Heusler MnCoGa2 (Fm-3m): theory against experiment

Volume: expt.: 12.47 Å³/atom (diffraction) | calculated: r²SCAN 12.91 Å³/atom
Net moment: expt.: 0.335 μB (saturation moment per atom, 5 K, magnetometry) | calculated: r²SCAN 1.11 μB/atom